formula; symmetry; system; method; remark; result; measured
Li₂HOCl; Pnma; -; PBEsol; -; "one-third of the trace of the high-frequency dielectric tensor 2.309; direction-averaged n(0) 1.520"; -
ordered Mg₀.₅Zn₀.₅O; P3m1; under 15 GPa pressure; PBEsol+D4; -; "one-third of the trace of the high-frequency dielectric tensor 3.762; direction-averaged n(0) 1.940"; -
Li4SrTe2Br2; P4/mmm; -; PBE; -; one-third of the trace of the high-frequency dielectric tensor 3.843; -
ScYSi₂O₇; C2; biaxial ε∥ = +1.2%, (001) plane; r²SCAN+D3(BJ)-ATM; -; "one-third of the trace of the high-frequency dielectric tensor 3.218; direction-averaged n(0) 1.794"; -
AgK₅Se₃; P6̄2m; biaxial ε∥ = -0.75%, (0001) plane; PBEsol; doubtful; "one-third of the trace of the high-frequency dielectric tensor 4.339; direction-averaged n(0) 2.083"; -
ordered Al₀.₇₅In₀.₂₅N; Pm3̄m; -; LDA; -; one-third of the trace of the high-frequency dielectric tensor 6.128; -
Sn3PtS7Se; R3m; -0.5% uniaxial strain along [0001]; r²SCAN; doubtful; "one-third of the trace of the high-frequency dielectric tensor 7.332; direction-averaged n(0) 2.708"; -
hexagonal GaN; -; -; PBE+D3(BJ); -; "one-third of the trace of the high-frequency dielectric tensor 5.767; direction-averaged n(0) 2.401"; electronic permittivity = 5.35 (hexagonal, 298 K), refractive index = 2.5 (wurtzite)
spinel Rh₂CdO₄; -; -; PBE; doubtful; "one-third of the trace of the high-frequency dielectric tensor 9.664; direction-averaged n(0) 3.109"; -
β-Si₃N₄; P6₃/m; P63 before optimization; LDA; -; "one-third of the trace of the high-frequency dielectric tensor 4.290; direction-averaged n(0) 2.071; linear birefringence (e-ray index minus o-ray index) 0.019"; electronic permittivity = 4, refractive index = 2.05 (β, at 589 nm, in the basal plane)
zinc-blende BP; F-43m; -; PBE; -; "one-third of the trace of the high-frequency dielectric tensor 9.191; direction-averaged n(0) 3.032; linear birefringence (e-ray index minus o-ray index) 0.000"; electronic permittivity = 8.2 (zinc-blende), refractive index = 3.34 (at 458 nm, 298 K, Brewster angle)
ordered Cd₀.₅Zn₀.₅Se; R3m; lattice fixed to that of MgZnSe₂; PBEsol; doubtful; "one-third of the trace of the high-frequency dielectric tensor 7.909; direction-averaged n(0) 2.812"; -
GaAs; P6₃mc; lattice fixed to that of GaP; PBEsol; doubtful; "one-third of the trace of the high-frequency dielectric tensor 11.54; direction-averaged n(0) 3.398"; unstrained GaAs (F-43m): electronic permittivity = 10.9 (used at 9-11 um), refractive index = 3.3 (below the gap)
glaserite-type K₁.₅Na₀.₅SeO₄; -; under uniaxial strain of +3% in the [11̄00] direction, other dimensions fixed; PBEsol; -; "one-third of the trace of the high-frequency dielectric tensor 2.520; direction-averaged n(0) 1.587"; -
wurtzite AlSb; -; biaxial ε∥ = +1.2%, (0001) plane; PBE; doubtful; "one-third of the trace of the high-frequency dielectric tensor 12.02; direction-averaged n(0) 3.467"; unstrained AlSb (F-43m): electronic permittivity = 10.24 (300 K), refractive index = 3.2 (298 K)
tetragonal TiBaO₃; -; -; LDA; -; "one-third of the trace of the high-frequency dielectric tensor 6.282; direction-averaged n(0) 2.506; linear birefringence (e-ray index minus o-ray index) -0.133"; electronic permittivity = 5.76 (square of refractive index), refractive index = 2.39 (single crystal, wavelength not explicitly stated), size of the birefringence = 0.097 (single crystal, at 450 nm)
Ga2AlPAs2; P3m1; +0.75% biaxial strain in the (11-20) plane; PBEsol; doubtful; "one-third of the trace of the high-frequency dielectric tensor 11.54; direction-averaged n(0) 3.396"; -
AsPS₄; I4̄; -; PBE; doubtful; "one-third of the trace of the high-frequency dielectric tensor 7.476; direction-averaged n(0) 2.734"; -
ordered Mg₀.₂₅Cd₀.₂₅Zn₀.₅O; Pmm2; biaxially strained by -3% in the (100) plane, cell otherwise fixed; LDA; doubtful; "one-third of the trace of the high-frequency dielectric tensor 4.991; direction-averaged n(0) 2.234"; -
TlAgI₂; I4/mcm; biaxial ε∥ = -0.5%, (001) plane; PBEsol; doubtful; "one-third of the trace of the high-frequency dielectric tensor 7.290; direction-averaged n(0) 2.700"; -
Al3AsSb2; Imm2; -; PBEsol; doubtful; "one-third of the trace of the high-frequency dielectric tensor 11.45; direction-averaged n(0) 3.383"; -
ordered AlAs₀.₅Sb₀.₅; Pmn2₁; -1.5% strain applied along the [010] axis; PBEsol; doubtful; "one-third of the trace of the high-frequency dielectric tensor 11.11; direction-averaged n(0) 3.334"; -
ZrS₂; P4₂/nmc; -; LDA; doubtful; one-third of the trace of the high-frequency dielectric tensor 15.91; ZrS2 (CdI2 type, P-3m1): electronic permittivity = 9.23 (in the basal plane, 298 K, infrared reflectance)
ordered Mg₀.₇₅Hg₀.₂₅O; Cmmm; biaxially strained by -2.25% in the (100) plane, cell otherwise fixed; PBE; doubtful; one-third of the trace of the high-frequency dielectric tensor 4.577; -
MgCd2ZnTe4; P3m1; -; PBEsol; doubtful; "one-third of the trace of the high-frequency dielectric tensor 7.943; direction-averaged n(0) 2.818"; -
wurtzite BeO; P63mc; -3% uniaxial strain along [0001]; PBE; -; one-third of the trace of the high-frequency dielectric tensor 3.090; unstrained BeO (P63mc): electronic permittivity = 3 (optical dielectric constant)
Mg2CdZn3O6; Cm; -1.5% uniaxial strain along [001]; PBEsol; doubtful; "one-third of the trace of the high-frequency dielectric tensor 4.484; direction-averaged n(0) 2.118"; -
cubic SrSnO3; Pm-3m; -; PBEsol; -; "one-third of the trace of the high-frequency dielectric tensor 4.522; direction-averaged n(0) 2.126; linear birefringence (e-ray index minus o-ray index) 0.000"; -
ZrSiC2; P3m1; -; PBEsol; doubtful; "one-third of the trace of the high-frequency dielectric tensor 15.60; direction-averaged n(0) 3.949"; -
ZnBeO₂; P3m1; biaxial ε∥ = +1.5%, (0001) plane; PBEsol; -; "one-third of the trace of the high-frequency dielectric tensor 3.899; direction-averaged n(0) 1.974; linear birefringence (e-ray index minus o-ray index) 0.038"; -
zinc-blende CdS; -; biaxial ε∥ = +3%, (001) plane; PBE+D4; doubtful; "one-third of the trace of the high-frequency dielectric tensor 6.343; direction-averaged n(0) 2.518"; "unstrained CdS (hawleyite, F-43m): refractive index = 2.5 (at 589 nm); unstrained CdS (zincblende, F-43m): electronic permittivity = 5.27"
Mg₃GeO₄; Cmmm; -; PBE; -; "one-third of the trace of the high-frequency dielectric tensor 4.650; lowest Γ-point phonon frequency excluding acoustic modes (imaginary reported as negative) -40.08 cm-1"; -